Simulation summary

crystal	symmetry	system	functional	remark	ω_max(Γ) [cm^-1]	experimental value
L12 TiAl3	Pm-3m, #221	+1% biaxial strain in the (001) plane	HSE03	without LO-TO splitting	348	-
Mg-Zr-Rh compound MgZr2Rh	P4mm, #99	at 3 GPa	HSE06	without LO-TO splitting	299	-
AsSe2	C2/m, #12	-	LDA	without LO-TO splitting	266	-
KGaSi	P63/mmc	-	r2SCAN	without LO-TO splitting	381	-
CsNbO3 (cesium niobium oxide)	R3m, #160	-	PBEsol	without LO-TO splitting	638	-
ordered Sn1.5Si1.5Pb	Amm2, #38	-	HSE06	without LO-TO splitting	395	-
GeSi4	I-4m2	-	LDA	without LO-TO splitting	504	-
SrHfPtAs2 (strontium hafnium platinum arsenide)	I-4m2, #119	-	PET-OMat-S (machine-learned potential)	without LO-TO splitting	202	-
LaLuNb2O8 (lanthanum lutetium niobium oxide)	Cm, #8	+1% biaxial strain in the (001) plane	r2SCAN	without LO-TO splitting	862	-
Ru-Ir compound RuIr5	Cmmm, #65	+3% biaxial strain in the (001) plane	PBEsol	without LO-TO splitting	197	-
tetragonal Ag2CdI4	I-42m, #121	-1.2% biaxial strain in the (100) plane	PET-OMat-S (machine-learned potential)	without LO-TO splitting	135	-
Zn-Hf-Bi compound ZnHfBi	P4/nmm, #129	-	PET-OMat-S (machine-learned potential)	without LO-TO splitting	166	-
Nb2Ni4Al3Ge3	I4/mmm	-	r2SCAN	without LO-TO splitting	333	-
Au3VTe4	P-43m	on the lattice of Ag3VTe4	HSE06	without LO-TO splitting	256	-
Zn4Si3GeN8	P1	at 6 GPa	PBEsol	without LO-TO splitting	922	-
IrAgCu2	P4/mmm	at 5 GPa	HISS	without LO-TO splitting	234	-
HgZn3Se3Te	P3m1	-	PET-OMat-S (machine-learned potential)	without LO-TO splitting	209	-
ScInS2	P63/mmc	-4.5% biaxial strain in the (0001) plane	PBEsol+D3(BJ)-ATM	without LO-TO splitting	406	-
β1-Cu3Al	Fm-3m	-	AM05	without LO-TO splitting	302	-
InGa3N3As	P3m1, #156	on the lattice of InAl3N3As	PBEsol	without LO-TO splitting	649	-
MgV2O6	C2/m	-	r2SCAN	doubtful: a label or description may not fit the structure that was computed; without LO-TO splitting	1015	highest zone-centre phonon 925 cm⁻¹ (powder, Raman)
Co-Ga-Al compound CoGaAl2	Cmcm, #63	-	PBEsol	without LO-TO splitting	408	-
Co8N (cobalt nitride)	Fm-3m, #225	+1.5% shear strain between [001] and [110]	SevenNet-0 (machine-learned potential)	without LO-TO splitting	472	-
KNaSe	P4/nmm	-	MACE-MPA-0 (machine-learned potential)	without LO-TO splitting	199	-
CeSnO4	P4/mmm	-	rVV10+U+SOC	without LO-TO splitting	583	-
V-Mo-Re compound V2MoRe	F-43m, #216	on the lattice of V2MoCr	HSE06	without LO-TO splitting	354	-
CsNaMg2Sb2	P-3m1	on the lattice of CsNaCd2Sb2	HSE06	without LO-TO splitting	262	-
Mg-Au-Cu-Ga compound MgAuCuGa	F-43m, #216	-	HSE06	without LO-TO splitting	254	-
Al4Se3S3	Cm	-	r²SCAN+D3(BJ)	without LO-TO splitting	513	-
Sr2CaInO	P4/mmm	-	PBEsol	without LO-TO splitting	315	-
Lu-Zr-In compound LuZr3In2	P-3m1, #164	on the lattice of HfZr3In2	HSE06	without LO-TO splitting	212	-
Ca-Pt-Sn compound CaPt2Sn	P4/mmm, #123	-	HSE06	without LO-TO splitting	240	-